formula; space group; case; method; remark; result; expt.
InGaAsSb; #25; -; DFT (PBE); -; volume 30 Å³/atom; -
SrZrO2; #160; -; vdW-DF-C09; -; computed band gap 0.3 eV; -
BiSbS3; C2/m; -; PBE+D3(BJ); -; volume 24 Å³/atom; -
TiWO5; Pmn21; -; PET-MAD-S 1.6 (machine-learned potential); without LO-TO splitting; top optical phonon 993 cm-1; -
HfNi4Sn; F-43m; +2% biaxial strain in the (001) plane; DFT (PBEsol); -; volume 13 Å³/atom; -
Nb2O5; #59; -; HSE06@PBE; -; computed smallest direct gap 4.839 eV; Nb2O5 (orthorhombic, Pbam): band gap 3.5 eV
InVP2Br2; #187; -3% uniaxial strain along [1-100], other dimensions held; PBE+D3(BJ); -; "density of states within about 0.2 eV of the Fermi level 0.564 states/eV per atom; energy relative to the unstrained cell 5.486 meV/atom; uniaxial stress, positive in tension -2.537 GPa"; -
GaAl2B2N5; #160; R3m order with 25% unlike pairs; DFT (PBEsol); -; "lattice constant a 2.917 Å; lattice constant c 35.95 Å; density 4.050 g/cm³; mean distance to the nearest neighbour 1.696 Å"; -
GaAlO3; Cm; -; DFT (PBE); -; computed band gap 3.0 eV; GaAlO3 (alloy, R-3c): band gap 6.45 eV (film, XPS energy-loss onset)
HfZrGe2O8; #12; -; HSE06@PBE; -; computed smallest direct gap 3.142 eV; -
Au2ZnSnSe4; #40; -; DFT-LDA; doubtful: it includes the strain energy of another functional's geometry; energy relative to the I-4 order 47.31 meV/atom; -
CoSi; #225; -; SevenNet-l3i5 (machine-learned potential); -; energy relative to the P213 structure 690.4 meV/atom; -
KSrHfBiO6; #216; +2.25% biaxial strain in the (001) plane, other dimensions held; HSE06@PBE; -; computed smallest direct gap 2.865 eV; -
PtCu4; #71; -; DFT (PBEsol); -; "density of states within about 0.2 eV of the Fermi level 0.365 states/eV per atom; shear modulus (Hill average) 60.27 GPa; Young's modulus (Hill average) 163.4 GPa"; -
CsCl-type RbBr; #221; +1.5% uniaxial strain along [110]; DFT (PBEsol); -; computed smallest direct gap 4.157 eV; unstrained RbBr (Fm-3m): band gap 7.5 eV (at an uncertain temperature)
ordered Ge0.5Sn0.5Br2; #129; -; DFT-LDA; -; mean electron mass 0.32 m_e; -
TiSiC2; P3m1; -; r2SCAN meta-GGA; doubtful: it includes the strain energy of another functional's geometry; energy of formation -0.3 eV/atom; -
orthorhombic Fe3B; Pnma; -; r2SCAN meta-GGA; -; net moment 1.8 μB/atom; -
V2W3C2N3; #6; -3% biaxial strain in the (001) plane; DFT (PBEsol); -; computed band gap 0.0 eV; -
ScTiN2; #156; -; DFT (PBEsol); -; computed band gap 0.0 eV; -
PbF2; #19; +6.75% shear strain between [100] and [010]; DFT (PBEsol); doubtful; hole mass (harmonic mean over directions) 2.928 m_e; -
Pb2ZrNbO6; #123; started as Pmmm; SevenNet-0 (machine-learned potential); -; volume 14 Å³/atom; -
Rb3NbO8; #121; -; HSE06@PBE; -; computed band gap 5.1 eV; -
CrN; P63/mmc; on the lattice of WN; PET-OMat-S (machine-learned potential); without LO-TO splitting; top optical phonon 305 cm-1; CrN (Fm-3m): highest zone-centre phonon 403 cm⁻¹ (film, 300 K, far-infrared ellipsometry)